Crystal; Symmetry; System; measured; Method; Remark; Magnetic moment [μB/atom]
L12 MnZn3; Pm-3m; spins alternating (110) planes; -; DFT (PBEsol); -; 0.00
cubic MnPt3; Pm-3m, cubic; on the lattice of MnNi3; unstrained MnPt3 (Cu3Au type, Pm-3m): saturation moment per atom 1.01 μB (0 K, ordered state); vdW-DF-cx; -; 0.93
KNaFeF4; Fmm2; -; -; HSE06 hybrid DFT; -; 0.00
monoclinic Li3O6SbV2; C2/m, monoclinic; -; -; r2SCAN meta-GGA; -; 0.33
Mo4FeS8; F-43m; -; -; r2SCAN meta-GGA; -; 0.31
L12 Ni3Pd; Pm-3m, cubic; -; Ni0.75Pd0.25 (alloy, Fm-3m): saturation moment per atom 0.59 μB; DFT (PBEsol); -; 0.61
IrCo2NiAl4; Pmm2; -; -; DFT (PBEsol); -; 0.08
cubic O3SrV; -; spins ferromagnetic; -; RPBE; doubtful; 0.08
orthorhombic NiSi3Ti; Cmmm, orthorhombic; -; -; DFT (PBE); -; 0.00
rhombohedral Co2MnPd2; R3m, rhombohedral; -; -; LAK; -; 1.68
tetragonal Ba2O6RuTa; P4/mmm, tetragonal; -; -; DFT (PBEsol); -; 0.11
Sr2Mn3CuO6; Fmmm; -; -; r2SCAN meta-GGA; -; 0.83
cubic Cd2Mn2O7; Fd-3m, cubic; -; -; HSE03; -; 0.36
ClINi; -; sheet, -1% biaxial strain in its plane; -; DFT (PBEsol); -; 0.65
cubic MnPdSb; F-43m, cubic; on the lattice of NiMnSb; unstrained MnPdSb (C1b, F-43m): saturation moment per atom 1.32 μB; r²SCAN+rVV10; -; 1.35
LiO4V2 spinel; -; -; -; DFT-LDA; -; 0.27